crystal & symmetry & case & method & remark & ε_inf & measured \\
\hline
cubic FeS₂ & - & single point on the r2SCAN geometry & HSE06 & on the structure from r²SCAN & 9.97 & electronic permittivity 21.32 (infrared reflectivity oscillator fit) \\
chalcopyrite ZnGeP₂ & - & single point on the r2SCAN geometry & PBEsol & on the structure from r²SCAN & 12.3 & electronic permittivity 10.07 (chalcopyrite) \\
barium tantalum oxide Ba₅Ta₄O₁₅ & P-3m1, no. 164 & - & LDA & - & 4.89 & - \\
BGO (Bi₄Ge₃O₁₂) & - & - & r²SCAN & - & 4.18 & electronic permittivity 4.335 (cubic eulytite, single crystal, 300 K, IR reflectivity) \\
3R-CuAlO₂ & - & - & r²SCAN & - & 5.22 & electronic permittivity 3.6 (single crystal, along c, refractive index from interference fringes) \\
Sr₂CuO₂Br₂ & I4/mmm, no. 139 & structure optimized with r2SCAN+rVV10+U & r²SCAN+U+rVV10 with independent particles and G0W0's gap & - & 4.21 & - \\
gamma-CuBr & F-43m, no. 216 & - & r²SCAN & - & 5.10 & electronic permittivity 4.4 \\
NbSbO₄ & Pna2₁, no. 33 & - & B3LYP & - & 4.91 & - \\
gadolinium scandium oxide GdScO₃ & Pnma, no. 62 & - & revPBE & - & 4.95 & - \\
inverse spinel MgFe₂O₄ & Imma, no. 74 & - & HSE06+D3 & D3 may have made this false & 4.68 & - \\
brown phase BaNd₂CuO₅ & - & - & B3LYP & - & 4.44 & - \\
rutile TiO₂ & P4₂/mnm, no. 136 & single point on the r2SCAN geometry & HSE06 & on the structure from r²SCAN & 6.04 & electronic permittivity 7 (rutile, single crystal, direction not clearly stated) \\
zinc-blende AlP & - & - & PBE & - & 8.12 & electronic permittivity 7.54 \\
LiAl(PO₄)(OH) & P-1, no. 2 & - & HSE06+D3 & - & 2.61 & - \\
Ni₃(BO₃)₂ & Pnnm, no. 58 & - & LDA & - & 10.0 & - \\
copper cadmium titanium oxide Cu₃CdTi₄O₁₂ & Im-3, no. 204 & r2SCAN-D4 optimized structure & HSE06 & on the structure from r²SCAN+D4 & 6.00 & - \\